{"compound": "Pb2(PO4)I", "space_group": "P21/c", "method": "r2SCAN meta-GGA", "V/N [A^3/atom]": 20.3}
{"compound": "K2W2O7", "space_group": "P2_12_12, orthorhombic", "method": "r2SCAN meta-GGA", "V/N [A^3/atom]": 14.6, "lab value": "K2W2O7 (P21/c): volume = 14.36 Å³/atom (diffraction)"}
{"compound": "LiB6C", "space_group": "Amm2, orthorhombic", "method": "r²SCAN+rVV10", "V/N [A^3/atom]": 7.4}
{"compound": "Hf8N", "space_group": "P-3m1", "method": "r2SCAN meta-GGA", "V/N [A^3/atom]": 20.3}
{"compound": "Lu2HfO4S", "space_group": "R-3m, rhombohedral", "method": "r2SCAN meta-GGA", "V/N [A^3/atom]": 13.6}
{"compound": "Cu3Ta4O12", "space_group": "C2/m, monoclinic", "method": "r2SCAN meta-GGA", "V/N [A^3/atom]": 14.5}
{"compound": "AlSi2C2N", "space_group": "Pmn2_1, orthorhombic", "method": "r2SCAN meta-GGA", "V/N [A^3/atom]": 10.4}
{"compound": "Al2Mo3N6", "space_group": "P6_322, hexagonal", "method": "r2SCAN meta-GGA", "V/N [A^3/atom]": 9.6}